{"compound": "TeO2", "space_group": "C2/c", "method": "r2SCAN+rVV10", "highest phonon frequency [cm-1]": 737, "highest longitudinal phonon frequency at gamma [cm-1]": 722, "mean phonon frequency [cm-1]": 349, "Debye temperature of the mean phonon frequency [K]": 670, "widest phonon gap [cm-1]": 14, "zero point energy [meV/atom]": 65.0, "expt.": "TeO2 (P43212): Debye temperature 235 K (single crystal, from elastic constants, resonant ultrasound elastic constants to 10 K)"}
{"compound": "H10Mg3Rb4", "space_group": "Cmce", "system": "electrons in the conduction band", "method": "r2SCAN with spin–orbit coupling", "Seebeck coefficient at 300 K (doping 1e+18 per cm³) [μV/K]": -479, "Seebeck coefficient at 300 K (doping 1e+19 per cm³) [μV/K]": -285, "Seebeck coefficient at 300 K (doping 1e+20 per cm³) [μV/K]": -120, "Seebeck coefficient at 300 K (doping 1e+21 per cm³) [μV/K]": -36}